[MACE-MPA-0 (machine-learned potential)] Sn6SSe3Te2 in Cm, at the lattice parameters of Ge6SSe3Te2: bulk modulus = 84 GPa
[MACE-MPA-0 (machine-learned potential)] Ba2SrZr3O9 in P-3m1: bulk modulus = 152 GPa
[PBE] HfC in Fm-3m, at the lattice parameters of HfN: bulk modulus = 320 GPa; vs lab value: unstrained HfC (B1 NaCl, Fm-3m): bulk modulus 242 GPa (298 K)
[PBE] SnSi2O6 in C2: bulk modulus = 29 GPa
[PET-OMat-S (machine-learned potential)] MgCoO2 in P3m1 (remark: not the ground state): bulk modulus = 119 GPa
[PBEsol] rock-salt SrTe in Fm-3m: bulk modulus = 36 GPa; vs lab value: bulk modulus 40 GPa (powder, high-pressure X-ray diffraction)
[LDA] rock-salt TiN in Fm-3m: bulk modulus = 326 GPa; vs lab value: bulk modulus 318 GPa (rock-salt)
[PET-MAD-S 1.6 (machine-learned potential)] In4PAsSb2 in P3m1: bulk modulus = 50 GPa
[PBEsol] SiSn in P-6m2: bulk modulus = 62 GPa
[MACE-MPA-0 (machine-learned potential)] ZnSiO3 in R32: bulk modulus = 205 GPa; vs lab value: ZnSiO3 (ilmenite): bulk modulus 216 GPa (K' assumed 4, static compression XRD)
[r2SCAN] CdS in P6_3mc, at the lattice parameters of CdSe: bulk modulus = 32 GPa; vs lab value: unstrained CdS (P63mc): bulk modulus 62 GPa
[MACE-MPA-0 (machine-learned potential)] KC in I4_1/acd: bulk modulus = 33 GPa